Simulation summary

[rev-vdW-DF2] Br4CdPb (P2/m), neutral vacancy on the cadmium sublattice (V_Cd), 24-atom cell (remark: doubtful: the moment doesn't fit the electron count, so bands are partly filled on this k-mesh): calculated largest gap near E_F = 2.750 eV, calculated highest occupied to lowest unoccupied eigenvalue gap = 0.000 eV
[HSEsol] GeN2OTi (Cm): calculated largest gap near E_F = 3.457 eV, calculated highest occupied to lowest unoccupied eigenvalue gap = 3.457 eV
[DFT-r2SCAN] ordered MoS1.25Se0.75 (P3m1): calculated largest gap near E_F = 0.573 eV, calculated highest occupied to lowest unoccupied eigenvalue gap = 0.573 eV
[PBE0@PBE] MgZnO2 (R-3m), neutral O vacancy, 28-atom cell: calculated largest gap near E_F = 4.278 eV, calculated highest occupied to lowest unoccupied eigenvalue gap = 4.278 eV [experiment: MgZnO2 (alloy, P63mc): band gap 4.5 eV (film)]
[DFT-HSE06] ClH3O, sulfur-for-oxygen substitution (S_O) in a sheet, 1 in 4: calculated largest gap near E_F = 6.942 eV, calculated highest occupied to lowest unoccupied eigenvalue gap = 6.942 eV
[DFT-PBE] PbSnSTe (R3m): calculated largest gap near E_F = 0.249 eV, calculated highest occupied to lowest unoccupied eigenvalue gap = 0.249 eV
[DFT-HSE06] As2Pd (C2/c), platinum-for-palladium substitution (Pt_Pd), 1 in 18: calculated largest gap near E_F = 1.030 eV, calculated highest occupied to lowest unoccupied eigenvalue gap = 1.030 eV
[PBEsol+D3] Al3AsPSb (P3m1): calculated largest gap near E_F = 0.446 eV, calculated highest occupied to lowest unoccupied eigenvalue gap = 0.446 eV